{"formula": "rhombohedral trirhenium nonachloride", "sg": "No. 166", "experimental value": "volume 26.13 Å³/atom (diffraction)", "xc": "PBE+D3", "cell volume per atom [A^3/atom]": 25.8}
{"formula": "chalcopyrite cadmium tin diphosphide", "sg": "No. 122", "xc": "HSEsol", "cell volume per atom [A^3/atom]": 24.8}
{"formula": "rhombohedral rubidium metaborate", "sg": "No. 167", "experimental value": "volume 16.12 Å³/atom (293 K, diffraction)", "xc": "vdW-DF2", "cell volume per atom [A^3/atom]": 16.8}
{"formula": "ZrAu2", "sg": "I4/mmm", "xc": "MACE-MPA-0 (a learned potential that was trained on PBE), at its own relaxed structure and not DFT's", "cell volume per atom [A^3/atom]": 19.2}
{"formula": "zinc blende manganous sulfide", "experimental value": "volume 21.95 Å³/atom (diffraction)", "xc": "rev-vdW-DF2", "cell volume per atom [A^3/atom]": 20.0}
{"formula": "monoclinic copper(II) oxysulfate", "sg": "No. 12", "experimental value": "volume 11.94 Å³/atom (diffraction)", "xc": "PET-OMATPES (a learned potential that was trained on r2SCAN), at its own relaxed structure and not DFT's", "cell volume per atom [A^3/atom]": 11.8}
{"formula": "antifluorite diberyllium boride", "experimental value": "volume 8.49 Å³/atom (diffraction)", "xc": "BEEF-vdW", "cell volume per atom [A^3/atom]": 7.9}
{"formula": "orthorhombic praseodymium scandium oxide", "sg": "No. 62", "experimental value": "volume 13.01 Å³/atom (298 K, diffraction)", "xc": "optB86b-vdW", "cell volume per atom [A^3/atom]": 13.1}
{"formula": "tetragonal lithium barium gallium selenide (LiBa4Ga5Se12)", "sg": "No. 114", "experimental value": "volume 27.35 Å³/atom (93 K, diffraction)", "xc": "SCAN", "cell volume per atom [A^3/atom]": 27.9}
{"formula": "skutterudite LaRu4Sb12", "xc": "vdW-DF2", "cell volume per atom [A^3/atom]": 27.1}
{"formula": "Cr2AlC MAX phase", "sg": "P63/mmc", "xc": "HSE06", "cell volume per atom [A^3/atom]": 11.7}
{"formula": "GdVO4", "sg": "I41/amd", "experimental value": "volume 13.86 Å³/atom (293 K, diffraction)", "xc": "r2SCAN+rVV10", "cell volume per atom [A^3/atom]": 13.6}